Calculated properties

[r²SCAN] rhombohedral AsB4N2P in R3m, No. 160 (remark: without LO-TO splitting): top zone-centre optical mode = 1085 cm⁻¹
[rVV10] trigonal PtSeTe in P-3m1, No. 164, -2.25% uniaxial strain along [1-100], other dimensions held (remark: without LO-TO splitting): top zone-centre optical mode = 196 cm⁻¹
[r²SCAN] trigonal K6O2S in P-31m, No. 162 (remark: without LO-TO splitting): top zone-centre optical mode = 300 cm⁻¹
[GGA-PBEsol] tetragonal ordered Ge0.75Si0.25 in P-4m2, No. 115, at 8 GPa (remark: without LO-TO splitting): top zone-centre optical mode = 434 cm⁻¹
[PBEsol+D3] trigonal Cl6LiRbTe in P312, No. 149 (remark: doubtful: it relaxed to a cell whose proportions differ from the given one's by over 8%; without LO-TO splitting): top zone-centre optical mode = 332 cm⁻¹
[GGA-PBEsol] InGaZnO4 in R3m, -1.5% uniaxial strain along [1-100] (remark: without LO-TO splitting): top zone-centre optical mode = 626 cm⁻¹
[r²SCAN] orthorhombic In2RhY in Cmcm, No. 63, +1.6% biaxial strain in the (100) plane (remark: without LO-TO splitting): top zone-centre optical mode = 177 cm⁻¹
[r²SCAN+D4] tetragonal Ba2Lu2O5 in P4/mmm, No. 123, -1.5% biaxial strain in the (001) plane (remark: without LO-TO splitting): top zone-centre optical mode = 717 cm⁻¹
[GGA-PBEsol] hexagonal lithium peroxide in P6_3/mmc, No. 194, -1.5% uniaxial strain along [11-20], other dimensions held (remark: without LO-TO splitting): top zone-centre optical mode = 830 cm⁻¹ [measured: unstrained LiO (P63/mmc): highest zone-centre phonon 790 cm⁻¹ (powder, Raman)]
[PET-OMat-S (machine-learned potential)] rhombohedral AsSSn2 in R-3m, No. 166, -3.6% uniaxial strain along [11-20] (remark: without LO-TO splitting): top zone-centre optical mode = 158 cm⁻¹
[GGA-PBEsol] tetragonal cesium tetrachlorozincate (Cs2ZnCl4) in I4/mmm, No. 139 (remark: without LO-TO splitting): top zone-centre optical mode = 230 cm⁻¹
[r²SCAN] monoclinic IrO4Rb4 in C2/m, No. 12 (remark: without LO-TO splitting): top zone-centre optical mode = 704 cm⁻¹